At the HSE level, hawleyite (cadmium(II) sulfide) (applied [001]–[110] shear of +2.25%) shows a calculated bandgap of 2.1 eV. In the lab, unstrained CdS (zincblende, F-43m) shows a band gap of 2.4 eV (300 K, direct).
At the WC level, orthorhombic In3P2As (space group No. 21) (remark: doubtful: the gap is so narrow that the bands may be crossed or inverted) shows a calculated bandgap of 0.1 eV.
According to r²SCAN, SrCaMgAsBi (space group Cmc21) has a calculated bandgap of 1.2 eV.
According to mBEEF, W2AgRh (space group Pmm2) has a calculated bandgap of 0.0 eV.
At the r²SCAN level, KF (space group P63/mmc) shows a calculated bandgap of 6.0 eV. As measured, KF (rocksalt, Fm-3m) has a band gap of 10.7 eV.
According to GW (G0W0@PBEsol), 1T-titanium(IV) telluride (space group No. 164) (applied [1-100]–[0001] shear of +3%) has a calculated bandgap of 0.0 eV. In experiments on unstrained TiTe2 (P-3m1), the band gap is 0 eV (metallic, no gap).
According to HSE, rhombohedral Sr2AsCl (space group No. 166) (+1% isotropic strain within the (0001) plane) has a calculated bandgap of 2.1 eV.
According to r2SCAN0, monoclinic Cu3CsS2 (space group No. 12) (in the TlCu3S2 lattice) has a calculated bandgap of 2.7 eV.